DFT results

rVV10 run on 4H-cadmium dibromide, nanosheet, number of layers: 1 finished: calculated smallest direct gap = 2.997 eV [measured: bulk CdBr2 (R-3m): band gap 4.5 eV]
hybrid DFT (HSE06) run on tetragonal gallium monoarsenide [P4₂/mnm], (100) surface plane, 13.8 Å thick film finished: calculated smallest direct gap = 1.636 eV [measured: bulk GaAs (zincblende, F-43m): band gap 1.42 eV (300 K, spectroscopic ellipsometry)]
hybrid DFT (HSE06) run on Mg2ZnO3 [P4/nmm], (100) surface, 9.0 Å film finished: calculated smallest direct gap = 2.518 eV
HSEsol run on tetragonal Ac₂SrS₂H₄ [I4/mmm], (100) surface plane, 4.2 Å thick film finished: calculated smallest direct gap = 3.089 eV
hybrid DFT (HSE06) run on monoclinic In₂Cs₂As₂O [C2/m], (010) surface plane, 10.8 Å thick film finished: calculated smallest direct gap = 1.557 eV
DFT-LDA run on orthorhombic Bi₂CaO₄ [Fdd2], (010) surface plane, 11.9 Å thick film finished: calculated smallest direct gap = 2.373 eV
rVV10 run on monoclinic ZrHfSSe₃ [Cm], nanosheet, 3L finished: calculated smallest direct gap = 0.563 eV
DFT (PBEsol) run on monoclinic lutetium orthoniobate [C2/m], (001) surface plane, 13.5 Å thick film finished: calculated smallest direct gap = 3.524 eV
hybrid DFT (HSE06) run on orthorhombic PtGeS [Pca2₁], (010) surface plane, 11.8 Å thick film finished: calculated smallest direct gap = 1.631 eV
HISS run on Rb2NaLaF6 [I4/m] finished: calculated smallest direct gap = 9.649 eV
r2SCAN+D3(BJ) run on BiInO3 [R3c] finished: calculated smallest direct gap = 3.714 eV
HSEsol run on Hg2ZnSTe2 [P3m1], (11-20) surface, 4.4 Å film finished: calculated smallest direct gap = 2.313 eV
hybrid DFT (HSE06) run on BaAl2S4, (100) film, about 8 Å thick (on the ordered crystal's own axes), with O for the outermost S finished: calculated smallest direct gap = 4.243 eV
SOGGA run on rhombohedral SnGe₄S₂Te₃ [R3m], (112̄0) surface plane, 4.1 Å thick film finished: calculated smallest direct gap = 0.952 eV
HISS run on trigonal Cd₂KRbAs₂ [P3̄m1], (112̄0) surface plane, 9.0 Å thick film finished: calculated smallest direct gap = 1.540 eV
hybrid DFT (HSE06) run on BiNbO4 [C2/c], (010) surface, 16.8 Å film finished: calculated smallest direct gap = 3.892 eV [measured: BiNbO4 (P-1): optical gap 3.36 eV (at an unstated temperature, by diffuse reflectance, on a polycrystal)]
HISS+SOC run on double perovskite YSr₂SbO₆, (010) surface plane, 5.9 Å thick film finished: calculated smallest direct gap = 4.588 eV
HSE03 run on Ba2CdB2O6 [C2/m], (100) surface, 8.5 Å film finished: calculated smallest direct gap = 3.831 eV
PBEsol+D3(BJ) run on rhombohedral Hg₂Cd₃SeTe₄ [R3m], (112̄0) surface plane, 6.8 Å thick film finished: calculated smallest direct gap = 1.349 eV
HSEsol run on tetragonal Cu₄MgP₂ [P4₂/mnm], (001) surface plane, 3.7 Å thick film (remark: doubtful) finished: calculated smallest direct gap = 0.531 eV
hybrid DFT (HSE06) run on ThZrTiO6 [Cm], (010) surface, 7.8 Å film finished: calculated smallest direct gap = 5.076 eV
DFT (r2SCAN) run on tetragonal YGeS [P4/nmm], (101) surface plane, 6.9 Å thick film finished: calculated smallest direct gap = 1.081 eV
hybrid DFT (HSE06) run on tetragonal La₅PSb₄ [I4/mmm], (100) surface plane, 9.0 Å thick film finished: calculated smallest direct gap = 0.668 eV
HISS run on orthorhombic TiCaN₂ [Pmmn], (100) surface plane, 7.2 Å thick film finished: calculated smallest direct gap = 3.481 eV
HSE06+D3 run on trigonal Mg₂SeI₂ [P3̄m1] finished: calculated smallest direct gap = 3.873 eV
DFT (PBEsol) run on tetragonal Ga₂InTe₄ [I4̄2m], (101) surface plane, 10.9 Å thick film finished: calculated smallest direct gap = 0.332 eV
DFT (r2SCAN) run on monoclinic AuNaI₃ [C2/m], (010) surface plane, 8.1 Å thick film finished: calculated smallest direct gap = 1.205 eV
hybrid DFT (HSE06) run on orthorhombic CdRb₂O₂ [Pbcn], (001) surface plane, 6.3 Å thick film finished: calculated smallest direct gap = 1.807 eV
HSE12s run on orthorhombic AuKSe [Cmcm] finished: calculated smallest direct gap = 2.991 eV
HSEsol run on ZnHgS₂, (112̄0) surface slab, around 8 Å in thickness, indices relative to the ordered structure's axes, outermost S exchanged for Se finished: calculated smallest direct gap = 2.294 eV
HSEsol run on triclinic ReSTe [P1̄] finished: calculated smallest direct gap = 1.436 eV
hybrid DFT (HSE06) run on cubic RuCa₂H₆ [Fm3̄m], (111) surface plane, 4.1 Å thick film finished: calculated smallest direct gap = 3.803 eV